First-principles data

[r2SCAN+U] AuAsO4 (space group C2/c): average volume per atom = 15.3 Å3/atom
[HSE06] MgCuAs (space group Pnma): computed minimum vertical gap between the valence and conduction bands = 0.57 eV
[r2SCAN+DMFT at 600 K with a fixed double counting, paramagnetic, with an assumed rate for phonons] YMn6Sn6 (space group P6/mmm): DMFT resistivity at 600 K = 221 uOhm cm
[perturbation theory for the dielectric response (r2SCAN)] Cs3SbS3 (space group #198): clamped-ion dielectric constant ε_∞ for polaron modeling = 3.58
[PBEsol] FeV3 (space group #223): density ρ = 7.17 g/cc, decomposition energy ΔE_d (compound minus competing phases) = -41 meV atom⁻¹, electronic density of states at the Fermi level N(E_F) = 0.86 per eV per atom
[r²SCAN] MgCa8 (space group #139): computed band gap = 0.00 eV
[r²SCAN] NbTi4N4 (space group #87): minimum over directions of the r2SCAN phonon-limited resistivity ρ at room temperature = 32.23 uOhm cm
[r²SCAN] Cd4MnTe5 (space group I-4), (132) surface: specific surface energy = 0.30 J/m^2
[the Bethe-Salpeter equation for an X-ray absorption spectrum (on r2SCAN's bands)] NaCaTiTaO6 (space group Pc) (remark: at one of O's 6 sites): σ_abs at the first O K-edge XAS peak (BSE) = 0.96 Mb
[r2SCAN+U] Fe2SiO4 (space group #62): G = 46 GPa, Young's modulus (Y) = 124 GPa [experimental value: shear modulus = 51 GPa (300 K, isotropic average), Young's modulus = 141 GPa (296 K, from the bulk modulus and Poisson's ratio measured by Chung)]
[strained cells' stresses (r2SCAN+rVV10)] ZnMgTeSe (space group #160): longitudinal modulus used as AMSET input = 77 GPa
[r2SCAN+rVV10] Ag3La2RbTe8 (space group #99): magnetic moment = 0.00 μ_B/atom
[HSE06] Gd2PbSe4 (space group #10): computed band gap = 2.27 eV
[Boltzmann equation in r2SCAN+rVV10] MgZnSe2 (space group Pmn21): fraction of the phonon thermal conductivity carried by interband tunneling at room temperature (r2SCAN BTE) = 1.00 %, κ_L,max/κ_L,min at room temperature (r2SCAN, BTE) = 1.15, r2SCAN BTE phonon thermal conductivity κ_ph in the direction of poorest heat conduction at room temperature = 12.08 W/mK, mean fractional phonon linewidth at room temperature from r²SCAN Boltzmann transport calculations = 0.80 %, average lattice thermal conductivity at room temperature (r2SCAN+rVV10) = 12.8 W/mK
[r2SCAN, from the optical spectrum] Y3GaN (space group Pm-3m): plasma frequency ω_p of the free electrons = 3.25 eV
[r²SCAN] SnAuMg4 (space group #62): average volume per atom = 21.2 Å3/atom